| crystal | space group | system | method | remark | result | experiment |
|---|---|---|---|---|---|---|
| Pb2OFCl | Cmme | - | HSE06@PBE | - | calculated lowest direct bandgap 3.715 eV | - |
| trigonal Se | P3221 | +2% biaxial strain in the (0001) plane | PBE+D3(BJ) | - | unit-cell parameter a 4.142 Å; c 5.081 Å; density 5.211 g cm⁻³; average nearest-neighbor distance 2.434 Å; shortest center-to-vertex distance in the Se coordination polyhedron 2.434 Å; longest Se–neighbour distance in the first coordination sphere 2.434 Å | unstrained Se (P3121): density = 4.82 g/cm³ (298 K); unstrained Se (gray, hexagonal, P3121): a = 4.364, c = 4.959 Å |
| Cu2FeSnS4 | I-42m | - | PBE | - | atomic volume 20.2 Å³ per atom | volume = 19.91 Å³/atom (diffraction) |
| Ru5Pt3Ag2 | Cmmm | - | PBE | - | longest Pt–neighbour distance in the first coordination sphere 2.820 Å | - |
| MnS | P63/mmc | at 20 GPa | r²SCAN | - | electronic density of states near the Fermi level (within about 0.2 eV) 0.086 states/eV per atom; maximum site-projected spin moment 3.392 Bohr magnetons | MnS (Fm-3m) at ambient pressure: ordered moment = 4.54 μB (for Mn, at 4.2 K, by neutron diffraction) |
| Co3Pd | C2/m | no spin | PBE | - | electronic density of states near the Fermi level (within about 0.2 eV) 2.485 states/eV per atom; average vF 1.971 10⁵ m/s | - |
| boron nitride | - | freestanding sheet, +1% biaxial strain in its plane | Tersoff (force field) | - | lowest optical phonon frequency at Γ (imaginary shown as negative) 888.7 cm^-1 | - |
| BiSb3Se3Te3 | - | freestanding sheet, +1.2% biaxial strain in its plane | HSE06@PBE | doubtful | conduction band minimum below the vacuum level 4.27 eV | - |
| SnSi5C4Ge2 | P3m1 | -2.4% uniaxial strain along [1-100] | PBE | doubtful | strain-induced change in total energy 3.511 meV/atom | - |
| CsLiTa2O6 | Pmm2 | - | r²SCAN | - | directionally averaged hole effective mass (harmonic mean) 1.465 m_0 | - |
| Hf4WC5 | R-3m | -1% biaxial strain in the (0001) plane | PBEsol | - | atomic volume 11.6 Å³ per atom | - |
| FeCoMnNi | Pmmm | on the lattice of FeCoPtNi | PBEsol | - | average vF 2.446 10⁵ m/s; maximum site-projected spin moment 2.969 Bohr magnetons | - |
| MgHg2N2 | P-3m1 | - | PET-OMAD-S (machine-learned potential) | - | bulk modulus K 112 GPa | - |
| PbCdSnH2 | P3m1 | - | r²SCAN | - | directionally averaged hole effective mass (harmonic mean) 0.765 m_0 | - |
| SnPtSe4 | P-3m1 | - | PBE+D3(BJ) | - | unit-cell parameter a 3.812 Å; c 10.74 Å; density 7.733 g cm⁻³; average nearest-neighbor distance 2.631 Å | - |
| ZrMoN2 | R-3m | - | PET-OMat-S (machine-learned potential) | - | VRH shear modulus G 74.37 GPa; Young's modulus (Voigt–Reuss–Hill average) 205.4 GPa; C11 403.5 GPa; C12 289.2 GPa; C13 187.9 GPa; C33 455.3 GPa | - |
| GeSb2Se4 | I-4m2 | at 4 GPa | LDA | - | volumetric strain -5.607 % | - |
| TiNbS4 | P-6m2 | - | GFN1-xTB (tight binding) | - | lowest optical phonon frequency at Γ (imaginary shown as negative) -33.74 cm^-1 | - |
| PbHgSSe | P3m1 | at 2 GPa | PBE | - | unit-cell parameter a 4.358 Å; c 23.27 Å; density 6.753 g cm⁻³; average nearest-neighbor distance 2.691 Å | - |
| Y2CrN2O2 | P-6m2 | at 3 GPa | PBEsol | - | magnetization M 0.21 μ_B/atom | - |
| AlFeP2S6 | - | freestanding sheet | PBEsol | - | maximum site-projected spin moment 2.732 Bohr magnetons | - |
| spinel CuGa2O4 | Fd-3m | - | PBEsol | - | electronic density of states near the Fermi level (within about 0.4 eV) 0.459 states/eV per atom; DOS spin polarization near EF -74.25 %; maximum site-projected spin moment 0.617 Bohr magnetons | - |
| copper indium selenide | P3m1 | - | LDA | - | heat of formation -0.35 eV atom⁻¹ | CuInSe2 (I-42d): formation enthalpy = -200 kJ/mol |
| SiGeO4 | Cmmm | - | revPBE | - | atomic volume 9.1 Å³ per atom | - |